Simulation summary

r²SCAN+rVV10 predicts that Sb11S18 (space group P1) has a volume of 25 Å³ per atom.
r2SCAN meta-GGA predicts that V2TcFe (space group Fm-3m) has a volume of 13 Å³ per atom.
r²SCAN+D3 predicts that Li2ZrSnS4 (space group P2/c) has a volume of 20 Å³ per atom.
r2SCAN meta-GGA predicts that ThRu3 (space group R-3m) has a volume of 18 Å³ per atom.
Measurements on Fe2B (I4/mcm) find a volume of 9.24 Å³/atom (diffraction). r2SCAN meta-GGA gives Fe2B (diiron boride) (space group Fddd) a volume of 9 Å³ per atom.
r2SCAN meta-GGA gives WGe2 (tungsten digermanide) (space group I4/mmm) a volume of 15 Å³ per atom.
r²SCAN+U gives Ni31MnO32 (space group P2/m) a volume of 9 Å³ per atom.
r2SCAN meta-GGA gives CuVMo3S8 (space group R3m) a volume of 18 Å³ per atom.